DFT results

GGA-PBE run on Lu3AlO6 (Pm) (remark: doubtful: it includes the strain energy of another functional's geometry) finished: E_f = -3.0 eV per atom
vdW-DF2 run on ordered LiCd₀.₅Zn₀.₅F₃ (R3) finished: E_f = -3.0 eV per atom
GGA-PBE run on ScGa₃O₆ (Cm) (remark: doubtful: it includes the strain energy of another functional's geometry) finished: E_f = -2.1 eV per atom
MACE-MPA-0 (machine-learned potential) run on ordered Ta₀.₇₅Nb₀.₂₅C (C2/m), C2/m order with 46% unlike pairs finished: E_f = -0.6 eV per atom
MACE-MPA-0 (machine-learned potential) run on LuTiGe (P4/nmm) finished: E_f = -0.7 eV per atom
LDA run on 3R-WS₂ (R3m) finished: E_f = -1.0 eV per atom; vs expt.: WS2 (P63/mmc): formation enthalpy -259.4 kJ/mol (thermochemical tables)
GGA-PBE run on PrCoSb (Amm2) finished: E_f = -0.5 eV per atom
PET-OMat-S (machine-learned potential) run on ordered ZrMoTe₁.₅Se₂.₅, 2D form finished: E_f = -0.7 eV per atom
GGA-PBEsol run on Tc₂N₃F₃ (C2) (remark: doubtful) finished: E_f = -0.9 eV per atom
GGA-PBEsol run on Al₃PAs₂ (Cm) finished: E_f = -0.5 eV per atom
LDA run on Mo₃Ru₃Al₅ (Cm) finished: E_f = -0.2 eV per atom
SevenNet-l3i5+D3(BJ) (machine-learned potential) run on BiScAl2O6 (I-42m) finished: E_f = -2.7 eV per atom
PET-OMAD-S (machine-learned potential) run on SnPdSe4 (P2/m) (remark: doubtful: it includes the strain energy of another functional's geometry) finished: E_f = -0.3 eV per atom
GGA-PBEsol run on Li₄YNbN₄ (P2/m) finished: E_f = -1.1 eV per atom
PET-OMat-S (machine-learned potential) run on B2 IrAl (Pm-3m) finished: E_f = -1.0 eV per atom; vs expt.: formation enthalpy -185.5 kJ/mol (powder, direct synthesis calorimetry)
r²SCAN run on GeO (Cmce) (remark: doubtful: it includes the strain energy of another functional's geometry) finished: E_f = -1.0 eV per atom; vs expt.: GeO (amorphous): formation enthalpy -60.8 kcal/mol, or -1.32 eV/atom (Knudsen mass spectrometry)